Simulation summary

| compound | space group | system | theory | remark | result | experiment |
|---|---|---|---|---|---|---|
| In8Bi7YO24 | P1, triclinic | - | r²SCANh | - | net spin moment 0.00 μ_B/atom | - |
| Nb5S4 | I4/m, tetragonal | - | r²SCAN | - | bulk elastic modulus 143 GPa | - |
| Gd2Sn2O7 | Fd-3m | - | r²SCAN+U ΔSCF, scaled to measurement | - | estimated lowest 4f→5d absorption energy of Ce³⁺ 3.26 eV | - |
| BeHfB | P63/mmc, hexagonal | - | r²SCAN | - | bulk elastic modulus 188 GPa | - |
| Ta6BaK4Si4O26 | Amm2, orthorhombic | Ce substituting for Ta (CeTa) | r²SCAN, against HSE06's band edges | - | donor level below the CBM 3.88 eV; acceptor level position above Ev 0.95 eV; energy separation between the deepest defect level and the nearest band edge 0.95 eV | - |
| Tb4As3Se | I4/mmm, tetragonal | - | r²SCAN+rVV10 | - | cell volume per atom 24.3 Å³/atom | - |
| Hg4SiS6 | Cc, monoclinic | - | HSE06 | - | calculated Eg^dir 1.28 eV | - |
| KGe3As3 | Pbam, orthorhombic | - | r²SCAN+rVV10 | - | net spin moment 0.00 μ_B/atom | - |
| thortveitite-type indium pyrosilicate | - | Mg interstitial (Mg_i) | the study of a defect (r²SCAN, against HSE06's band edges, with one trapped carrier's self-interaction removed) | - | ΔHf of the defect at EF = E_VBM + Eg/2 in its most favorable growth limit 0.46 eV; energy to form the interstitial from its elemental reservoir at a mid-gap Fermi level -2.63 eV | - |
| manganese bismuth telluride (Bi2MnTe4) | R-3m, rhombohedral | - | optB88-vdW | - | maximum magnetic moment on an individual atom 4.24 μB; μ_0M_s 0.00 T; FM stabilisation energy against the most favourable competing order -18 meV per magnetic atom | ordered moment = 4.04 μB (for Mn, 10 K, neutron powder diffraction) |
| PbGaCa2N | P21/m, monoclinic | - | r²SCAN | - | lowest energy change on exchanging the positions of two dissimilar atoms 1.74 eV | - |
| chalcopyrite silver aluminium diselenide | - | - | HSE06+D3 | - | calculated electronic band gap 2.44 eV | band gap = 2.55 eV (chalcopyrite) |
| scheelite-type hafnium germanate | - | - | an optimally tuned hybrid (PBE-based, with a spin-orbit correction) | - | calculated energy difference ΔEg between the smallest direct and fundamental band gaps using the optimally tuned (OT) hybrid 0.17 eV | - |
| MoLu2O6 (110) surface | C2/c, monoclinic | - | band alignment (HSE06, as a correction to r²SCAN) | about 1.5 eV less on a face of like energy | Ev(cubic SiC) − Ev at the HSE06 level 2.47 eV | - |
| Nb2PtAl3 | P63/mmc | (21-30) surface | r²SCAN+rVV10 | - | surface formation energy 2.50 J m⁻² | - |
| ZnRb2Te2 | Ibam, orthorhombic | - | r²SCAN | - | E_form -1.05 eV/atom | - |
| La3Si | Pnma | - | GGA-PBEsol | - | calculated electronic band gap 0.00 eV | - |
| ThRh2In2 | P4/nmm | - | r²SCAN | - | net spin moment 0.00 μ_B/atom | - |
| Ge3AsP2 | C2/m | - | an optimally tuned hybrid (PBE-based) | - | SR exact-exchange weight from optimal tuning 15.8 %; Wannier spread Ω of the orbital used for tuning 2.13 Å² | - |
| Tm4S3 | R-3m, rhombohedral | - | r²SCAN | - | cell volume per atom 21.8 Å³/atom | - |
| InHgPSe (11-20) surface | R3m, rhombohedral | - | HSE06, as a correction to r²SCAN+rVV10 | - | ionization energy of the lowest-energy surface (HSE06) 5.56 eV; electron affinity (EA) from the HSE06 hybrid functional 4.83 eV | - |
| Pb2SrCl6 | Pnnm, orthorhombic | - | r²SCAN | - | cell volume per atom 33.7 Å³/atom | - |
| MoGaLaCaO6 | Pc, monoclinic | - | r²SCAN+U | the magnetic order is undecided | net spin moment 0.20 μ_B/atom | - |
| Zn2MgSe3 | Cc, monoclinic | - | r²SCAN | - | bulk elastic modulus 59 GPa | - |